1. Mg6As in Pmm2: r2SCAN volume per atom 23.0 Å3/atom
2. Sr2VO4F in I4_1/amd, No. 141: r2SCAN theoretical density 3.53 g/cc, decomposition energy (negative if stable) 187 meV/atom, E_coh 5.73 eV per atom
3. In3Al5As8 in P-4: HSE06 theoretical direct gap E_g^dir 1.87 eV, theoretical density 4.51 g/cc, decomposition energy (negative if stable) 7 meV/atom
4. MnAlSi in P4/nmm, No. 129: r2SCAN net spin moment 0.00 Bohr magnetons per atom
5. Nb2PdSn2 in P63/mmc: r2SCAN volume per atom 19.8 Å3/atom
6. Mg7Mn2V3O12 in P-1: r2SCAN+U theoretical density 4.43 g/cc, decomposition energy (negative if stable) 33 meV/atom
7. MoMn3As3 in P-1, No. 2: r2SCAN+rVV10 theoretical density 6.90 g/cc, decomposition energy (negative if stable) 21 meV/atom, E_coh 4.03 eV per atom, electronic density of states at the Fermi level N(E_F) 0.37 per eV per atom
8. gallium ferrite in C2/m, No. 12: r2SCAN+U theoretical direct gap E_g^dir 2.53 eV [observed: FeGaO3 (rhombohedral, R3c): band gap 2.26 eV (film, nanostructure, UV-vis absorption)]
9. aluminum sulfide in R-3c, No. 167: derived from r2SCAN and from the RPA on formation and cohesion (on r2SCAN's orbitals) formation energy difference (RPA − DFT) -0.12 eV per atom
10. MgAlSb in Cm, No. 8: r2SCAN+rVV10 enthalpy of formation -0.23 eV per atom
11. CaFe4Al6Si2 in Immm, No. 71: r2SCAN theoretical density 4.38 g/cc, decomposition energy (negative if stable) 16 meV/atom, E_coh 4.27 eV per atom, electronic density of states at the Fermi level N(E_F) 0.48 per eV per atom
12. Lu3ScV4Ge4 in P4mm: r2SCAN compression modulus 94 GPa